Simulation summary

TlCu2InCl6 (space group R-3)
functional: WC
remark: doubtful: it includes the strain energy of another functional's geometry
formation energy: -0.80 eV atom⁻¹

SrSnO3 (space group C2/m)
functional: GGA-PBEsol
average volume per atom: 14.9 Å3/atom
experiment: SrSnO3 (Pnma): volume 13.07 Å³/atom (diffraction)